DFT results

| Formula | Space group | Case | Method | Remark | Result | observed |
|---|---|---|---|---|---|---|
| BaSe2S | P-421m | -3% uniaxial strain along [100], other dimensions held | GGA-PBEsol | - | frequency of the lowest Γ-point optical mode (negative values denote imaginary frequencies) 67.70 1/cm | - |
| KLaSn<sub>2</sub>O<sub>6</sub> | Imm2, No. 44 | - | LC-ωPBE | - | frequency of the lowest Γ-point optical mode (negative values denote imaginary frequencies) -81.00 1/cm | - |
| Si<sub>3</sub>Ge<sub>2</sub>Sn | I-4m2, No. 119 | [001] axis strained by -3.6%, remaining dimensions unchanged | GGA-PBEsol | without LO-TO splitting | ω<sub>max</sub>(Γ) 469 1/cm | - |
| BaRh3B2 | P6/mmm | - | GGA-PBEsol | - | basal-plane resistivity scaling figure of merit (ρ<sub>0λ</sub>) 24.23 10⁻¹⁶ Ω m²; ρλ along the c-axis 14.13 10⁻¹⁶ Ω m²; polycrystalline Poisson's ratio ν (Hill average) 0.279; polycrystalline longitudinal sound velocity 5.916 km/s; transverse wave speed c<sub>T</sub> in a polycrystalline solid 3.276 km/s; Debye temperature from elastic wave velocities 453.6 K | - |
| scheelite LaNbO<sub>4</sub> | - | - | DD-r²SCANH+SOC | - | calculated lowest direct band-gap energy E<sub>dir</sub> 6.794 eV | LaNbO4 (monoclinic fergusonite, C2/c): band gap = 4.35 eV (powder, UV-vis diffuse reflectance) |
| L10 AuCu | P4/mmm | +2% uniaxial strain along [110] | PET-OMat-S (machine-learned potential) | - | average volume per atom 14.9 Å3/atom | unstrained AuCu (P4/mmm): volume = 14.39 Å³/atom (diffraction) |
| L21 MnCo<sub>2</sub>Sn | - | [110] axis strained by +3%, remaining dimensions unchanged | r²SCAN | - | frequency of the lowest Γ-point optical mode (negative values denote imaginary frequencies) 186.7 1/cm | - |
| Al2SnTe | I-42d | - | DFT-LDA | without LO-TO splitting | ω<sub>max</sub>(Γ) 343 1/cm | - |
| NaCdBi | F-43m | - | MACE-MPA-0 (machine-learned potential) | - | frequency of the lowest Γ-point optical mode (negative values denote imaginary frequencies) 82.22 1/cm | - |
| Sr2Sc3InO8 | Cm | +2.25% biaxial strain in the (100) plane | r²SCAN | - | average volume per atom 13.1 Å3/atom | - |
| In<sub>2</sub>BNP<sub>2</sub> | Cm, No. 8 | - | r²SCAN | - | average volume per atom 17.1 Å3/atom | - |
| LiO<sub>2</sub> | Immm, No. 71 | - | GGA-PBEsol | - | average volume per atom 9.0 Å3/atom | LiO2 (Fm-3m): volume = 8.59 Å³/atom (diffraction) |
| In2NAs | P3m1 | - | GGA-PBEsol | - | average volume per atom 21.2 Å3/atom | - |
| ordered CdS<sub>0.6</sub>Te<sub>0.4</sub> | I-4m2, No. 119 | ε_[001] = -1.5%, uniaxial | r²SCAN | without LO-TO splitting | ω<sub>max</sub>(Γ) 267 1/cm | - |
| KRbS | P4<sub>2</sub>/mmc, No. 131 | - | PET-OMAD-S (machine-learned potential) | without LO-TO splitting | ω<sub>max</sub>(Γ) 182 1/cm | - |
| SnTe<sub>2</sub> | P-3m1, No. 164 | - | rVV10 | - | average volume per atom 32.9 Å3/atom | - |
| cubic CaGeO<sub>3</sub> perovskite | - | - | HISS | - | calculated bandgap 4.12 eV | - |
| YNiAuZn | R3m, No. 160 | at the lattice parameters of YNiCuZn | DFT-LDA | - | density of states within about 0.2 eV of the Fermi energy 0.526 states/eV per atom; average v<sub>F</sub> 5.392 10⁵ m/s | - |
| NiAs-type CoS | P6<sub>3</sub>/mmc, No. 194 | - | PBEsol+SOC | - | density of states within about 0.2 eV of the Fermi energy 0.846 states/eV per atom | - |
| NiWO<sub>4</sub> | P2/c, No. 13 | (010) in-plane biaxial strain of -0.75% | GGA-PBEsol | not the ground state | magnetic moment per atom 0.33 Bohr magnetons per atom | - |
| Zn<sub>7</sub>S<sub>6</sub>Se | R3m, No. 160 | - | r²SCAN | without LO-TO splitting | ω<sub>max</sub>(Γ) 340 1/cm | - |
| SbTeO | I4/mmm, No. 139 | - | HSE | - | density of states within about 0.2 eV of the Fermi energy 0.083 states/eV per atom | - |
| Hf<sub>2</sub>SnN | R3m, No. 160 | - | HSE | - | average volume per atom 16.6 Å3/atom | - |
| Rb2Sb2STe3 | P1 | - | PET-OMAD-S (machine-learned potential) | - | arithmetic mean of the Voigt and Reuss shear moduli 5.90 GPa; E<sub>VRH</sub> 15.28 GPa; ω<sub>max</sub>(Γ) of the simulation cell 327.1 1/cm; polycrystalline Poisson's ratio ν (Hill average) 0.296; polycrystalline longitudinal sound velocity 2.128 km/s; transverse wave speed c<sub>T</sub> in a polycrystalline solid 1.146 km/s | - |